When Na2CO3 (space group #12) (+0.75% biaxial strain in the (001) plane) is calculated with PBEsol (remark: doubtful), the mh* (harmonic average over directions) is 3.008 m₀.
When ordered InSb0.25As0.75 (space group #156) is calculated with PBEsol (remark: doubtful), the mass per unit volume is 5.659 g/cm³.
When Ti2CO (space group #166) (-2% biaxial strain in the (11-20) plane) is calculated with LAK, the density of states N(E) averaged over approximately EF ± 0.2 eV is 0.373 states/eV per atom.
We ran PBEsol on corundum V2O3 (space group #167) (+2.4% uniaxial strain along [0001], other dimensions held) (remark: doubtful) and found that its spin polarisation near the Fermi level is 5.51 %.
When Ag3Al (space group #139) is calculated with revTPSS, the density of states N(E) averaged over approximately EF ± 0.2 eV is 0.313 states/eV per atom and the mean Fermi velocity ⟨vF⟩ is 10.51 10⁵ m/s.
We ran AM05 on ordered Mg0.25Cd0.75Se0.5Te0.5 (space group #156) (remark: without LO-TO splitting) and found that its top zone-centre optical mode is 249 cm^-1.
We ran PBEsol on LiTa3O8 (space group #59) and found that its electron effective mass is 1.02 m₀.
When cubic PdSe2 (started as Pbca) is calculated with vdW-DF-C09, the Poisson's ratio (Hill) is 0.375, the longitudinal wave velocity of the polycrystalline aggregate is 4.134 km/s, the vt (polycrystal) is 1.849 km/s and the Debye temperature from elastic constants is 228.4 K.
We ran PBEsol on SrAlSn (space group #187) and found that its cell volume per atom is 28.2 Å3/atom.
When LaFeO3 (space group #167) (started as R-3c) is calculated with revPBE, the density of states N(E) averaged over approximately EF ± 0.2 eV is 0.509 states/eV per atom, the spin polarisation near the Fermi level is -64.23 % and the largest local magnetic moment (spin contribution) is 2.642 μB. Experiment gives LaFeO3 (orthorhombic perovskite, Pnma) an ordered moment of 4.6 μB (for Fe).
When PtSn4 (space group Ccce) is calculated with LDA, the cell volume per atom is 23.0 Å3/atom. In the lab, PtSn4 (Ccce) shows a volume of 23.39 Å³/atom (diffraction).
When Ge11Si (space group #8) is calculated with Tersoff (force field), the cell volume per atom is 22.4 Å3/atom.